Simulation summary

YZnNiGe₂ (#119), (1 0 0) facet, 8.0 Å film; r2SCAN+rVV10; surface energy σ 1.60 J m⁻²
GeBiTe₃ (#162), 2D sheet, 4 layers; LDA; harmonic mean of the directional hole effective masses 0.621 m_0
Be₂Hg₈Se₆TeS₃ (#5); PBEsol; mixing energy relative to BeHg₄Se₃Te₂ and BeHg₄Se₃S₂ in the Imm2 structure 6.328 meV/atom
FeCo₂₃Ni₆Cu₆ (#157); HISS (remark: doubtful: the run may have ended in a false, metastable or unconverged electronic or spin state); N(E) within ~0.4 eV of E_F 0.245 states/eV per atom; spin polarisation near the Fermi level -18.61 %; maximum local spin moment 3.354 Bohr magnetons
Zr3Ti3CoSeS (P-6); r2SCAN; formation energy from the elements -0.87 eV atom⁻¹
Al₃PSb₂ (#156), neutral Al vacancy defect (VAl) (site 2 of 6), 36-atom cell, from the pure elements; r2SCAN; defect formation enthalpy ΔH_f 3.97 eV
Sc₅GaN₆ (#12); MACE-MPA-0 (machine-learned potential); polycrystalline shear modulus in the Voigt-Reuss-Hill approximation 133.8 GPa; VRH Young's modulus 327.4 GPa; Poisson's ratio from the Hill-averaged bulk and shear moduli 0.224; longitudinal sound speed in the polycrystalline material 8.953 km/s; polycrystalline transverse sound velocity 5.341 km/s; Debye temperature from elastic wave velocities 787.4 K
HfFe₂Ge (#225), (1 1 0) facet, 12.5 Å film; MACE-MPA-0 (machine-learned potential); surface energy σ 1.76 J m⁻²
FrCuO (#63), (1 0 0) facet, 12.2 Å film; r2SCAN; valence band maximum below the vacuum level 2.14 eV
AgCu₄Zn₅ (#123), (1 1 0) facet, 4.0 Å film; r2SCAN (remark: doubtful); N(E) within ~0.2 eV of E_F 0.324 states/eV per atom
Ni₅AuCu₂In₄ (#156), substitutional Zn impurity at the Cu site (ZnCu) (next to 3 Au, 5 In and 6 Ni), 1 in 6; r2SCAN; N(E) within ~0.4 eV of E_F 0.501 states/eV per atom
YPdAs₂ (#12), neutral Y-on-Pd antisite (YPd), 32-atom cell; r2SCAN; mean outward relaxation of the nearest neighbours around the defect 0.100 Å; maximum host-atom displacement 0.238 Å
Ga4AlN2As3 (R3m), neutral As vacancy (site 2 of 3), 30-atom cell; r2SCAN; mean outward relaxation of the nearest neighbours around the defect -0.258 Å; maximum host-atom displacement 0.437 Å
ZnCdIn2Ga2Se4Te4 (C2); optB88-vdW (remark: doubtful: it includes the strain energy of another functional's geometry); mixing energy relative to CdInGaSe₂Te₂ and ZnInGaSe₂Te₂ in the C2 structure 2.116 meV/atom
Pt (#139), (1 1 0) facet, 21.3 Å film; r2SCAN; N(E) within ~0.2 eV of E_F 1.148 states/eV per atom
W2TiMoTe8 (P1), neutral Te-on-W antisite, 24-atom cell; HSE06; N(E) within ~0.4 eV of E_F 0.395 states/eV per atom
Ga2PBi (I-42d), (110) surface, 4.2 Å film; HSE06; valence band maximum below the vacuum level 5.26 eV
In₃Al₃As₄Sb₂ (#8), neutral O interstitial defect (Oᵢ), 36-atom cell; r2SCAN; theoretical maximum bandgap in the neighbourhood of the Fermi energy 0.432 eV; theoretical energy separation between the highest filled and lowest empty states 0.432 eV
La₂Sb (#129), neutral Sb vacancy defect (VSb), 24-atom cell, La-rich; HSE06 (remark: doubtful: it includes the strain energy of another functional's geometry); defect formation enthalpy ΔH_f 1.38 eV
Al₇P₅As₂ (#160); PBEsol; theoretical maximum bandgap in the neighbourhood of the Fermi energy 1.098 eV; theoretical energy separation between the highest filled and lowest empty states 1.098 eV
Co3C2Se2O10 (C2/m), Fe substituting for Co (site 1 of 2), 1 in 6; vdW-DF2; theoretical energy separation between the highest filled and lowest empty states 0.016 eV
AsP, substitutional Zn impurity at the As site (ZnAs) in a sheet, 1 in 16; PET-OMat-S (machine-learned potential); substitution energy E_sub 0.36 eV
Ta₂NbMo₃ (#123), (1 1 0) facet, 6.8 Å film; r2SCAN (remark: doubtful); N(E) within ~0.2 eV of E_F 1.026 states/eV per atom
BaMgF4 (Cmc21), (010) surface, 14.6 Å film; HSE06; theoretical lowest direct band-gap energy E_dir 8.575 eV; vs measured: bulk BaMgF4 (Cmc21): optical gap 9.5 eV (absorption onset from transmission and excitation spectra)